First-principles data

Cr2Si5O12 [C2], transition: Néel by HSE06 fit to orders => molecular-field Néel point (HSE06 fit to ordered spin states) 1040 K, θCW (HSE06, fit to magnetic configurations) -1263 K, magnon band width W_mag (HSE06 fit to spin configurations) 126 meV, spin-wave velocity vsw from exchange constants fitted to magnetic orders in HSE06 47.3 km s⁻¹
rhombohedral BiFeO3 [R3c, #161], transition: Néel by HSE06 fit to orders => molecular-field Néel point (HSE06 fit to ordered spin states) 716 K, θCW (HSE06, fit to magnetic configurations) -805 K, magnon band width W_mag (HSE06 fit to spin configurations) 75 meV, spin-wave velocity vsw from exchange constants fitted to magnetic orders in HSE06 26.2 km s⁻¹ [measured: highest magnon energy = 72.5 meV (at 5 K, by inelastic neutron scattering, on co-aligned single crystals)]
Fe2VO5 [C2/c, #15], transition: Néel by HSE06 fit to orders => molecular-field Néel point (HSE06 fit to ordered spin states) 445 K, θCW (HSE06, fit to magnetic configurations) -103 K, magnon band width W_mag (HSE06 fit to spin configurations) 68 meV, spin-wave velocity vsw from exchange constants fitted to magnetic orders in HSE06 14.1 km s⁻¹
CoB2O4 [C2/c, #15], transition: Néel by HSE06 fit to orders => molecular-field Néel point (HSE06 fit to ordered spin states) 41 K, θCW (HSE06, fit to magnetic configurations) 5 K, magnon band width W_mag (HSE06 fit to spin configurations) 11 meV, spin-wave velocity vsw from exchange constants fitted to magnetic orders in HSE06 2.4 km s⁻¹
Cr(OH)Cl2 [Fddd], transition: Néel by HSE06 fit to orders => molecular-field Néel point (HSE06 fit to ordered spin states) 61 K, θCW (HSE06, fit to magnetic configurations) 9 K, magnon band width W_mag (HSE06 fit to spin configurations) 15 meV, spin-wave velocity vsw from exchange constants fitted to magnetic orders in HSE06 2.3 km s⁻¹
CaVO3 [P4mm], transition: Néel by HSE06 fit to orders => molecular-field Néel point (HSE06 fit to ordered spin states) 123 K, θCW (HSE06, fit to magnetic configurations) -142 K, magnon band width W_mag (HSE06 fit to spin configurations) 63 meV, spin-wave velocity vsw from exchange constants fitted to magnetic orders in HSE06 24.8 km s⁻¹
Cu2NiCl6 [C2/m, #12], transition: Néel by HSE06 fit to orders => molecular-field Néel point (HSE06 fit to ordered spin states) 59 K, θCW (HSE06, fit to magnetic configurations) 47 K, magnon band width W_mag (HSE06 fit to spin configurations) 52 meV, spin-wave velocity vsw from exchange constants fitted to magnetic orders in HSE06 2.3 km s⁻¹
La2Cu2O5 [Pbam, #55], transition: Néel by HSE06 fit to orders => molecular-field Néel point (HSE06 fit to ordered spin states) 523 K, θCW (HSE06, fit to magnetic configurations) -483 K, magnon band width W_mag (HSE06 fit to spin configurations) 280 meV, spin-wave velocity vsw from exchange constants fitted to magnetic orders in HSE06 134.5 km s⁻¹
Cr2UO6 [P-31m, #162], transition: Néel by HSE06 fit to orders => molecular-field Néel point (HSE06 fit to ordered spin states) 200 K, θCW (HSE06, fit to magnetic configurations) -181 K, magnon band width W_mag (HSE06 fit to spin configurations) 36 meV, spin-wave velocity vsw from exchange constants fitted to magnetic orders in HSE06 10.8 km s⁻¹
Fe3O2F5 [P2_1/c, #14], transition: Néel by HSE06 fit to orders => molecular-field Néel point (HSE06 fit to ordered spin states) 660 K, θCW (HSE06, fit to magnetic configurations) -807 K, magnon band width W_mag (HSE06 fit to spin configurations) 83 meV, spin-wave velocity vsw from exchange constants fitted to magnetic orders in HSE06 12.4 km s⁻¹
Li2Fe2Ru2O9 [P-3c1, #165], transition: Néel by HSE06 fit to orders => molecular-field Néel point (HSE06 fit to ordered spin states) 1166 K, θCW (HSE06, fit to magnetic configurations) -1051 K, magnon band width W_mag (HSE06 fit to spin configurations) 224 meV, spin-wave velocity vsw from exchange constants fitted to magnetic orders in HSE06 29.5 km s⁻¹
Ba2Ni2O5 [R32], transition: Néel by HSE06 fit to orders => molecular-field Néel point (HSE06 fit to ordered spin states) 328 K, θCW (HSE06, fit to magnetic configurations) -305 K, magnon band width W_mag (HSE06 fit to spin configurations) 58 meV, spin-wave velocity vsw from exchange constants fitted to magnetic orders in HSE06 19.9 km s⁻¹